DFT results

Fe3Sr2O5 in Cmmm, no. 65, on the lattice of Sr2Cu3O5
functional: DFT (r2SCAN)
average nearest-neighbor distance: 2.061 angstrom
avg. NN distance at the Fe site (4 neighbors): 1.949 angstrom

BiCdO2Cl in P2_1/m, no. 11
functional: DFT (PBEsol)
cell volume per atom: 18.7 Å³ per atom
experimental value: volume 18.65 Å³/atom (293 K, diffraction)

half-Heusler sodium zinc antimonide
functional: DFT (LDA)
enthalpy of formation: -0.27 eV/atom

CuRuNbMo in P2/m, no. 10
functional: DFT (PBEsol)
softest optical mode frequency at q = 0 (negative if unstable): 86.58 cm-1

AgZnZr in P4/nmm, no. 129
functional: SCAN+rVV10
DOS near EF (about ±0.2 eV): 0.599 states/eV per atom

InGaSc3N5 in Imm2, no. 44
functional: DFT (r2SCAN)
cell volume per atom: 11.3 Å³ per atom

HfAg3KSe4 in P-43m, no. 215
functional: r²SCAN+D3(BJ)-ATM
εs: 6.0

CaBa2S3 in Immm, no. 71
functional: DFT (PBEsol)
εs: 20.2

Mo3VTi4C4 in R3m, no. 160
functional: DFT (r2SCAN)
cell volume per atom: 12.5 Å³ per atom

FeGaO3 in P63/mmc
functional: DFT (r2SCAN)
remark: not the ground state
highest spin moment of any atom: 4.130 Bohr magnetons
experimental value: FeGaO3 (Pna21): ordered moment 3.9 μB (for Fe, Fe1 site)

Sr2CaSb2 in P-3m1, no. 164
functional: DFT (PBEsol)
remark: without LO-TO splitting
highest-frequency Γ mode without LO–TO splitting: 143 cm-1

Al4NAs2Bi in I-4, no. 82
functional: DFT (r2SCAN)
cell volume per atom: 20.6 Å³ per atom